Calculated properties

tetragonal Ir2 Ni1 Ta1 (P4/mmm, no. 123) by r2SCAN meta-GGA => volume 14 Å³/atom
rhombohedral Ca1 Cl1 Li1 Se1 (R3m, no. 160) by PET-OMAD-S (machine-learned potential) => volume 29 Å³/atom
orthorhombic Ga1 In3 P1 Sb3 (Amm2, no. 38) by r2SCAN meta-GGA => volume 31 Å³/atom
monoclinic Al4 O7 Sr1 (C2/c, no. 15) by rigid-ion Morse (force field) => volume 13 Å³/atom [measured: volume = 13.03 Å³/atom (diffraction)]